## Hf₃SnO₈ in Cmmm
r2SCAN results
remark: doubtful
hole effective mass (harmonic mean over directions): 0.857 m₀

## GdAgO₂ in P6₃/mmc
r2SCANh results
calculated energy band gap: 3.68 eV

## KNaCdSnS4 in I-4, +0.75% shear strain between [100] and [001]
LAK results
m_e*: 0.32 m₀

## Ni₉ZnSn₂ in P4/mmm
HSE06 results
electronic density of states near the Fermi level (within about 0.4 eV): 0.277 states/eV per atom
spin polarisation of the electronic states near the Fermi level: 8.42 %
maximum site-projected spin moment: 0.824 μB

## Pb2Ge3C in Cm
mTASK results
electronic density of states near the Fermi level (within about 0.2 eV): 0.098 states/eV per atom

## Ni₇Pb in P6̄m2
SevenNet-0 (machine-learned potential) results
c44: 49.94 GPa
ν_VRH: 0.359
polycrystalline longitudinal sound velocity: 4.587 km/s
aggregate shear-wave velocity V_S: 2.148 km/s
elastic Debye temperature θ_D: 311.8 K

## MgMnF₆ in R3̄, at a pressure of 10 GPa
GW (G0W0 from r2SCAN) results
calculated energy band gap: 6.34 eV

## Y2SnGeO7 in Cm
MACE-MPA-0 (machine-learned potential) results
mean atomic volume: 15.4 Å³/atom

## Ni4Cu3 in I4/mmm, +0.75% biaxial strain in the (001) plane
EAM (force field) results
ΔE vs. the undeformed cell: 0.632 meV per atom
average in-plane normal stress (+ tensile, − compressive): 1.140 GPa

## RhAl₅ in P3̄m1
PBEsol results
ρ: 4.252 g/cm^3
average distance from each atom to its closest neighbor: 2.686 angstrom
a-axis length: 2.863 angstrom
cell parameter along the c axis: 13.09 angstrom
Rh-site bond length averaged over the 12 nearest neighbours: 2.697 angstrom

## Sr₃Ca₃SeTeS₄ in C2
PET-MAD-S 1.6 (machine-learned potential) results
mean atomic volume: 27.4 Å³/atom

## MgAlInS₂Te₂ in C2
PET-MAD-S 1.6 (machine-learned potential) results
isotropic shear modulus μ (Hill approximation): 17.24 GPa
E_Hill: 44.00 GPa
ν_VRH: 0.276
polycrystalline longitudinal sound velocity: 3.756 km/s
aggregate shear-wave velocity V_S: 2.089 km/s
elastic Debye temperature θ_D: 225.1 K

## Sr₂RhNiSi₂ in P4̄m2
AM05 results
remark: doubtful: it includes the strain energy of another functional's geometry
E_f: -0.62 eV atom⁻¹

## Li₃BiSe₄ in I4̄2m
PBEsol results
E_f: -0.64 eV atom⁻¹

## Ru₃Ir in P3m1, biaxially strained by -3.6% in the (0001) plane
PBEsol results
electronic density of states near the Fermi level (within about 0.4 eV): 0.810 states/eV per atom
ΔE vs. the undeformed cell: 97.35 meV per atom
average in-plane normal stress (+ tensile, − compressive): -34.26 GPa

## hexagonal U₂N₃
PBEsol results
magnetic moment: 0.60 μB/atom

## BaSe₂S in P4̄2₁m
PBEsol results
calculated energy band gap: 0.91 eV

## Cu₄Ge₂TeSSe₄ in Cm, biaxially strained by -1% in the (010) plane
r2SCAN results
remark: doubtful: the gap is so narrow that the bands may be crossed or inverted
calculated energy band gap: 0.13 eV

## SnPtSe₄ in C2/m
MS2 results
calculated smallest direct gap: 1.317 eV

## Mn₂V₃Pt₂Ni₃ in P4/mmm
PET-OMat-S (machine-learned potential) results
K_0: 182 GPa

## InSnPS6 in R3
r2SCAN results
ρ: 4.038 g/cm^3
average distance from each atom to its closest neighbor: 2.324 angstrom
a-axis length: 6.172 angstrom
cell parameter along the c axis: 17.09 angstrom
In-site bond length averaged over the 6 nearest neighbours: 2.656 angstrom

## C11b Zr₂Cu
r2SCAN results
mean atomic volume: 19.3 Å³/atom
measured: volume = 19.33 Å³/atom (diffraction)

## Ba₂YNbO₆ in Fm3̄m
WC results
calculated energy band gap: 3.06 eV
measured: band gap = 3.8 eV (powder, diffuse reflectance)

## MoCoGe in P6₃/mmc, at a pressure of 6 GPa
PBEsol results
electronic density of states near the Fermi level (within about 0.2 eV): 1.087 states/eV per atom
enthalpy difference with respect to the Pnma structure: 100.2 meV per atom